Task: estimate the PBE result for SnTeO₄ (Cmmm, No. 65).
Answer: lattice parameter a 7.035 angstrom, unit-cell edge length b 7.051 angstrom, unit cell dimension c 3.328 angstrom, density ρ 6.243 g/cm3 and average nearest-neighbor distance 2.121 angstrom

Task: estimate the PBE result for AlGaMgO₄ (R3m, No. 160).
Answer: lattice parameter a 3.174 angstrom, unit cell dimension c 25.60 angstrom, density ρ 4.128 g/cm3 and average nearest-neighbor distance 1.946 angstrom

Q: What does PBE give for SrAl₂ZrO₆ (Imm2, No. 44) (at 3 GPa)?
A: The lattice parameter a is 5.330 angstrom, the unit-cell edge length b is 7.463 angstrom, the unit cell dimension c is 5.249 angstrom, the density ρ is 5.230 g/cm3 and the average nearest-neighbor distance is 1.964 angstrom.

Q: What does PBE+D3(BJ) give for GaS (P6̄m2, No. 187)?
A: The lattice parameter a is 3.608 angstrom, the unit cell dimension c is 15.38 angstrom, the density ρ is 3.900 g/cm3, the average nearest-neighbor distance is 2.355 angstrom and the shortest interatomic distance involving Ga is 2.355 angstrom.
Measurements on GaS (P63/mmc) find a density of 3.86 g/cm³ (298 K).

Q: What does PBE+U give for EuHo₂SSe₃ (Pnma, No. 62)?
A: The lattice parameter a is 12.17 angstrom, the unit-cell edge length b is 4.090 angstrom and the unit cell dimension c is 14.90 angstrom.

Q: What does PBEsol give for matlockite-type BaFI (P4/nmm, No. 129)?
A: The lattice parameter a is 4.596 angstrom, the unit cell dimension c is 7.879 angstrom, the density ρ is 5.652 g/cm3, the average nearest-neighbor distance is 2.957 angstrom, the shortest center-to-vertex distance in the Ba coordination polyhedron is 2.663 angstrom and the d_max from Ba to its first coordination shell is 2.663 angstrom.
As measured, it has a = 4.654 Å. As measured, BaFI (P4/nmm) has a density of 5.45 g/cm³ (Eu-doped).

Task: estimate the PBEsol result for a sheet of Ge₂SSe.
Answer: lattice parameter a 3.849 angstrom, unit-cell edge length b 4.044 angstrom, average nearest-neighbor distance 2.443 angstrom and distance between the outermost atomic planes 2.492 angstrom

Task: estimate the PBE+D3(BJ) result for Ru₂Br₃I₃ (Amm2, No. 38) (+1.6% biaxial strain in the (100) plane).
Answer: lattice parameter a 5.953 angstrom, unit-cell edge length b 11.69 angstrom, unit cell dimension c 6.790 angstrom, density ρ 5.784 g/cm3, average nearest-neighbor distance 2.585 angstrom and shortest center-to-vertex distance in the Br coordination polyhedron 2.537 angstrom

Q: What does PBEsol give for PbZnO₂ (P4/nmm, No. 129) (+3% biaxial strain in the (001) plane)?
A: The lattice parameter a is 4.100 angstrom, the unit cell dimension c is 8.649 angstrom, the density ρ is 6.959 g/cm3, the average nearest-neighbor distance is 2.201 angstrom, the shortest center-to-vertex distance in the Pb coordination polyhedron is 2.345 angstrom and the d_max from Pb to its first coordination shell is 2.345 angstrom.

Task: estimate the PBE result for Cu₂Ag₅In₃ (Pm, No. 6) (+3% biaxial strain in the (001) plane).
Answer: lattice parameter a 6.851 angstrom, unit-cell edge length b 3.226 angstrom, unit cell dimension c 9.113 angstrom, density ρ 8.504 g/cm3, average nearest-neighbor distance 2.742 angstrom and shortest center-to-vertex distance in the Ag coordination polyhedron 2.678 angstrom

Task: estimate the PBE result for K₄ZnPAs (R3m, No. 160).
Answer: lattice parameter a 5.732 angstrom, unit cell dimension c 26.72 angstrom, density ρ 2.147 g/cm3 and average nearest-neighbor distance 2.888 angstrom

Task: estimate the PBE+D3(BJ) result for Cd₂SbBr (P3m1, No. 156) (at 4 GPa).
Answer: lattice parameter a 4.707 angstrom, unit cell dimension c 17.10 angstrom, density ρ 6.476 g/cm3, average nearest-neighbor distance 2.780 angstrom, shortest center-to-vertex distance in the Br coordination polyhedron 2.718 angstrom and d_max from Br to its first coordination shell 2.974 angstrom

Task: estimate the PBEsol result for In₂GaAlO₆ (R3, No. 146) (+1% biaxial strain in the (0001) plane).
Answer: lattice parameter a 5.222 angstrom, unit cell dimension c 13.91 angstrom, density ρ 6.407 g/cm3, average nearest-neighbor distance 1.973 angstrom, shortest center-to-vertex distance in the Ga coordination polyhedron 1.965 angstrom and d_max from Ga to its first coordination shell 2.082 angstrom

Task: estimate the PBE result for La₄Ni₃Sn₈ (Pmm2, No. 25).
Answer: lattice parameter a 4.560 angstrom, unit-cell edge length b 4.566 angstrom and unit cell dimension c 18.06 angstrom

Q: What does PBE+U give for MnCu₂Ti₂F₁₄ (Cm, No. 8)?
A: The lattice parameter a is 8.763 angstrom, the unit-cell edge length b is 6.218 angstrom, the unit cell dimension c is 9.569 angstrom and the ∠(a, c) of the conventional cell is 95.70 deg.

Q: What does PBEsol give for Rb₂SrSnIBr₅ (Pmmm, No. 47) (at 0.5 GPa)?
A: The lattice parameter a is 5.754 angstrom, the unit-cell edge length b is 6.055 angstrom, the unit cell dimension c is 11.56 angstrom, the density ρ is 3.727 g/cm3, the average nearest-neighbor distance is 3.110 angstrom and the shortest center-to-vertex distance in the Rb coordination polyhedron is 3.951 angstrom.

Q: What does r2SCAN give for RhCuAl₄ (Cmmm, No. 65) (at 10 GPa)?
A: The lattice parameter a is 5.374 angstrom, the unit-cell edge length b is 8.243 angstrom, the unit cell dimension c is 4.125 angstrom, the density ρ is 4.987 g/cm3, the average nearest-neighbor distance is 2.457 angstrom and the shortest center-to-vertex distance in the Al coordination polyhedron is 2.453 angstrom.

Task: estimate the PBE+D3(BJ) result for ZrVS₂Se₂ (Pm, No. 6) (-1% uniaxial strain along [001]).
Answer: lattice parameter a 5.776 angstrom, unit-cell edge length b 3.482 angstrom, unit cell dimension c 5.970 angstrom, density ρ 5.036 g/cm3, average nearest-neighbor distance 2.457 angstrom and shortest center-to-vertex distance in the Se coordination polyhedron 2.528 angstrom

Task: estimate the PBEsol result for AlAsO₄ (I4̄, No. 82) (-3% uniaxial strain along [001]).
Answer: lattice parameter a 5.179 angstrom, unit cell dimension c 7.338 angstrom, density ρ 2.800 g/cm3, average nearest-neighbor distance 1.706 angstrom, shortest center-to-vertex distance in the As coordination polyhedron 1.696 angstrom and d_max from As to its first coordination shell 1.696 angstrom
In the lab, unstrained AlAsO4 (P3121) shows a density of 3.25 g/cm³.

Task: estimate the PBE+U result for Na₅EuNbAs₄ (Cc, No. 9).
Answer: lattice parameter a 9.570 angstrom, unit-cell edge length b 16.59 angstrom, unit cell dimension c 7.544 angstrom and ∠(a, c) of the conventional cell 90.80 deg

Task: estimate the rVV10 result for CdSnO₂ (P4mm, No. 99).
Answer: lattice parameter a 4.176 angstrom, unit cell dimension c 12.51 angstrom, density ρ 6.007 g/cm3 and average nearest-neighbor distance 2.265 angstrom

Q: What does PBE give for HgBiO₂ (P6₃/mmc, No. 194) (at 3 GPa)?
A: The lattice parameter a is 3.592 angstrom, the unit cell dimension c is 13.90 angstrom, the density ρ is 9.443 g/cm3, the average nearest-neighbor distance is 2.294 angstrom, the shortest center-to-vertex distance in the O coordination polyhedron is 2.258 angstrom and the d_max from O to its first coordination shell is 2.405 angstrom.

Task: estimate the r2SCAN result for ScIn₂YN₄ (P3m1, No. 156) (+1.5% biaxial strain in the (11-20) plane).
Answer: lattice parameter a 3.680 angstrom, unit cell dimension c 11.12 angstrom, density ρ 5.423 g/cm3, average nearest-neighbor distance 2.160 angstrom, shortest center-to-vertex distance in the In coordination polyhedron 2.190 angstrom and d_max from In to its first coordination shell 2.212 angstrom

Q: What does PBEsol give for W₁₀GeSi₅ (Fmm2, No. 42) (+2.4% uniaxial strain along [010])?
A: The lattice parameter a is 4.907 angstrom, the unit-cell edge length b is 13.92 angstrom, the unit cell dimension c is 13.56 angstrom, the density ρ is 14.71 g/cm3, the average nearest-neighbor distance is 2.519 angstrom and the shortest center-to-vertex distance in the Si coordination polyhedron is 2.454 angstrom.